Simulation summary

Task: estimate the r2SCAN result for a (100)-oriented La$_{5}$CoAu$_{2}$ surface in Pbam (13.5 Å thick film).
Answer: surface energy γ 0.7 J/m2

Task: estimate the r2SCAN result for a rhenium-on-tantalum substitution in trirutile Ta$_{2}$VO$_{6}$ (on 1 of 8 sublattice sites) (remark: not the ground state).
Answer: a-axis lattice constant 4.762 angstrom, c 9.033 angstrom and change in average atomic volume -1.259 %

Q: What does HSE06 give for a selenium-on-arsenic substitution (site 3 of 3) in GaAl$_{5}$As$_{4}$Sb$_{2}$ in P2 (doped with 25% selenium)?
A: The theoretical widest gap in the density of states around E$_{F}$ is 1.131 eV and the theoretical energy gap between occupied and unoccupied states is 0.000 eV.

Task: estimate the MN15-L result for Bi substituting for In in AuIn2 in Fm-3m (1 in 16).
Answer: electronic DOS in a window of about ±0.4 eV centered on the Fermi energy 0.334 states/eV per atom

Q: What does rev-vdW-DF2 give for epsilon-InSe?
A: The theoretical smallest direct gap is 0.147 eV.
Experimentally, it has a band gap of 1.31 eV (4 K, near-band-edge photoluminescence peak).

Q: What does HISS give for Pd substituting for Si in akimotoite (MgSiO3) in R-3 (1 in 14)?
A: The theoretical widest gap in the density of states around E$_{F}$ is 5.498 eV and the theoretical energy gap between occupied and unoccupied states is 5.498 eV.
Measurements on undoped MgSiO3 (enstatite, Pbca) find a band gap of 8.8 eV (300 K, normal-incidence specular reflectance).

Task: estimate the PBEsol result for a (100)-oriented Cd$_{2}$SnSiP$_{4}$ surface in I$\bar{4}$ (14.4 Å thick film).
Answer: ionization potential 5.0 eV

Task: estimate the HSE06 result for Pt$_{4}$NiAu in P4/mmm (remark: doubtful).
Answer: net magnetization 0.3 μ_B/atom

Task: estimate the PBEsol result for MgZr$_{3}$ in R$\bar{3}$m (remark: without LO-TO splitting).
Answer: highest-frequency Γ mode without LO–TO splitting 238 cm-1

Q: What does vdW-DF2 give for GaAlBAs2P in C2 (remark: doubtful: it includes the strain energy of another functional's geometry)?
A: The mixing enthalpy with respect to Imm2 GaAlBP$_{3}$ and Imm2 GaAlBAs$_{3}$ is 13.99 meV atom⁻¹.

Q: What does HSE12s give for Mo$_{3}$Ga$_{4}$ in Immm?
A: The electronic DOS in a window of about ±0.4 eV centered on the Fermi energy is 0.409 states/eV per atom.

Q: What does r²SCAN+SOC give for the neutral platinum self-interstitial in IrPtGe in F$\bar{4}$3m (24-atom supercell, elemental reference states)?
A: The formation energy is 2.4 eV.

Q: What does PBEsol give for a ruthenium-on-gold substitution in purple plague (AuAl$_{2}$) in Fm$\bar{3}$m (on 1 of 8 sublattice sites)?
A: The electronic DOS in a window of about ±0.4 eV centered on the Fermi energy is 0.354 states/eV per atom.

Task: estimate the r²SCAN+D3(BJ) result for a (110)-oriented Sc$_{4}$PdIn$_{3}$ surface in P4/mmm (4.6 Å thick film) (remark: doubtful: it includes the strain energy of another functional's geometry).
Answer: surface energy γ 1.3 J/m2

Q: What does HSE06 give for a gold-on-silver substitution in LuAgSn in P$\bar{6}$2m (doped with 16.7% gold)?
A: The electronic DOS in a window of about ±0.4 eV centered on the Fermi energy is 0.124 states/eV per atom.

Task: estimate the HSE06 result for the (001) surface of Ti5C4O in Immm (22.8 Å film).
Answer: theoretical VBM–CBM gap 0.0 eV